[DD-RSH-CAM] LiAgAl2Se4 (I-42m), +3.6% shear strain between [110] and [001]: calculated smallest valence-to-conduction band gap at the same k-point = 3.145 eV
[hybrid DFT (HSE06)] MgSO4 (Cmcm), at 7.5 GPa: calculated smallest valence-to-conduction band gap at the same k-point = 8.486 eV
[HISS] TlGa4AlP6 (P3m1): calculated smallest valence-to-conduction band gap at the same k-point = 2.004 eV, mh* (harmonic average over directions) = 0.313 m_0, polycrystalline shear modulus in the Voigt-Reuss-Hill approximation = 55.19 GPa, Young's modulus E in the Hill approximation = 137.5 GPa, elastic stiffness coefficient c11 = 171.2 GPa, elastic stiffness coefficient c12 = 52.13 GPa
[GW (G0W0 from r2SCAN)] tolovkite (IrSbS): calculated smallest valence-to-conduction band gap at the same k-point = 2.099 eV
[DFT (r2SCAN)] tetragonal Ba3Ti2S7 (I4/mmm, No. 139), P = 1 GPa (remark: doubtful: the gap is so narrow that the bands may be crossed or inverted): calculated smallest valence-to-conduction band gap at the same k-point = 0.328 eV
[LDA (VWN)] GeBi2Te4 (R-3m): calculated smallest valence-to-conduction band gap at the same k-point = 0.597 eV [observed: band gap 0.18 eV]
[M05-2X] tetragonal thallium metaniobate (TlNbO3) (P4mm, No. 99): calculated smallest valence-to-conduction band gap at the same k-point = 5.993 eV
[hybrid DFT (HSE06)] monoclinic AlBN2 (Cm, No. 8), (001) plane strained biaxially by -0.75%: calculated smallest valence-to-conduction band gap at the same k-point = 4.812 eV
[B3PW91] trigonal ScAgS2 (P3m1, No. 156): calculated smallest valence-to-conduction band gap at the same k-point = 3.399 eV
[hybrid DFT (HSE06)] monoclinic BaW2S6 (C2/m, No. 12): calculated smallest valence-to-conduction band gap at the same k-point = 1.573 eV
[DFT (r2SCAN)] Cs2AgRhF6 (Fm-3m): calculated smallest valence-to-conduction band gap at the same k-point = 1.983 eV
[hybrid DFT (HSE06)] stannite-type Cu2CdGeTe4, uniaxial [001] strain of -1.6%: calculated smallest valence-to-conduction band gap at the same k-point = 0.722 eV, strain energy Es = 0.864 meV/atom, stress along the uniaxial loading direction (positive for tension) = -0.589 GPa
[DFT (PBEsol)] Cu3TaS3Se (R3m), on the lattice of Cu3VS3Se: calculated smallest valence-to-conduction band gap at the same k-point = 2.079 eV
[hybrid DFT (HSE06)] open-framework elemental silicon (Si24), uniaxial [010] strain of -0.8%: calculated smallest valence-to-conduction band gap at the same k-point = 1.056 eV, strain energy Es = 0.834 meV/atom, stress along the uniaxial loading direction (positive for tension) = -1.546 GPa [observed: unstrained Si (Cmcm): smallest direct gap 1.51 eV (single crystal, optical absorption)]
[LC-ωPBE] tetragonal magnesium gallium selenide (MgGa2Se4) (I-42m, No. 121): calculated smallest valence-to-conduction band gap at the same k-point = 6.767 eV [observed: MgGa2Se4 (defect chalcopyrite-like, tetragonal, I-4): band gap 2.96 eV (powder, 300 K, UV-Vis-NIR diffuse reflectance)]
[DFT (PBEsol)] trigonal MgZn5S4Se2 (P3m1, No. 156), at the lattice parameters of CdZn5S4Se2: calculated smallest valence-to-conduction band gap at the same k-point = 1.541 eV
[hybrid DFT (HSE06)] orthorhombic silver tetrathiophosphate (Ag3PS4) (Pmn21, No. 31), (001) plane strained biaxially by +0.5%: calculated smallest valence-to-conduction band gap at the same k-point = 2.203 eV, strain energy Es = 0.241 meV/atom, average in-plane normal stress (+ tensile, − compressive) = 0.359 GPa [observed: unstrained Ag3PS4 (Pmn21): optical gap 2.43 eV (at room temperature, by diffuse reflectance)]
[HSE06+D3] γ-GaSe (R3m): calculated smallest valence-to-conduction band gap at the same k-point = 1.914 eV [observed: band gap 2.0 eV]
[hybrid DFT (HSE06)] tetragonal BiInO2S (P4mm, No. 99): calculated smallest valence-to-conduction band gap at the same k-point = 3.327 eV
[PBEsol+D3] cubic barium silicofluoride (BaSiF6) (Fm-3m, No. 225): calculated smallest valence-to-conduction band gap at the same k-point = 7.270 eV
[HSE06+D3] CdI2-type tin(IV) selenide: calculated smallest valence-to-conduction band gap at the same k-point = 1.960 eV [observed: smallest direct gap 1.62 eV (CdI2 type, single crystal, 300 K, forbidden direct transitions, optical absorption edge)]
[DD-RSH-CAM] MgCd2WO6 (R3), at 2.5 GPa: calculated smallest valence-to-conduction band gap at the same k-point = 5.141 eV
[GW (G0W0 from HSE06)] monoclinic YAlN2 (P2/m, No. 10): calculated smallest valence-to-conduction band gap at the same k-point = 1.944 eV
[vdW-DF-cx] SnO2 (C2/m): calculated smallest valence-to-conduction band gap at the same k-point = 1.730 eV [observed: SnO2 (P42/mnm): band gap 3.54 eV]